Computed values

At the HSE06 level, Li2PtF6 [Fm-3m] shows an atomic volume of 13.2 A^3/atom. When Li2PtF6 (P21/c) is measured, the volume is 11.02 Å³/atom (diffraction).

At the r²SCAN+D3(BJ) level, BiZnPTe [R-3m] (-1% biaxial strain in the (0001) plane) shows an atomic volume of 25.4 A^3/atom.

At the PBEsol level, Ba4Hf3Se10 [I4/mmm, No. 139] shows an atomic volume of 28.5 A^3/atom.

At the PBEsol level, SrCaY4O8 [F-43m, No. 216] (biaxially strained by -2.4% in the (001) plane) shows an atomic volume of 15.6 A^3/atom.

At the GFN1-xTB (tight binding) level, Sn3Ge2Si [P3m1, No. 156] (biaxially strained by +1.5% in the (0001) plane) shows an atomic volume of 28.8 A^3/atom.

At the r2SCAN level, YCrRh6 [P4/mmm, No. 123] shows an atomic volume of 14.7 A^3/atom.

At the PBEsol level, manganese(II) sulfide [P42/mnm, No. 136] (at p = 5 GPa) shows an atomic volume of 18.0 A^3/atom. Experimentally, MnS (F-43m) at ambient pressure has a volume of 21.95 Å³/atom (diffraction).

According to BEEF-vdW, molybdenum diphosphide [Cmc21, No. 36] has an atomic volume of 14.8 A^3/atom.